Computed values

DFT-PBEsol gives Au substituting for Zn in Mg3ZnO4 (C2/m) (1 in 4) a substitution energy of 4.79 eV.

MACE-MPA-0 (machine-learned potential) gives a (110) slab of RhMnP4 (#10) (slab thickness = 9.7 Å) a surface energy of 1.04 J/m².

DFT-PBE predicts that a (11-20) slab of HgCdSTe (#156) (slab thickness = 6.7 Å) has an electron affinity of 4.27 eV.

DFT-PBE gives the (10-10) surface of Ni2In3 (P-3m1) (11.3 Å film) (remark: doubtful: it includes the strain energy of another functional's geometry) a surface energy of 1.15 J/m².

DFT-PBEsol predicts that Cd4MgSe3Te2 (#160) (remark: without LO-TO splitting) has a highest zone-center phonon of 260 cm⁻¹.

DFT-PBE predicts that B replacing C (B_C) (site 2 of 5) in 15R-SiC (1 out of 20) has a lattice constant a of 3.100 Å, a lattice constant c of 38.22 Å, a mean distance from the doped site to its 4 nearest neighbours of 1.956 Å and a change in volume per atom of 1.103 %.

DFT-PBEsol predicts that CaCu5-type Ni5Y has a formation energy of -0.31 eV per atom. Experimentally, Ni5Y (P6/mmm) has a formation enthalpy of -204.6 kJ/mol (298 K, experimental value quoted from Pasturel et al.).

DFT (LDA) predicts that an isolated sheet of SnVS4 (#12) (1-layer slab) has a theoretical band gap of 0.00 eV.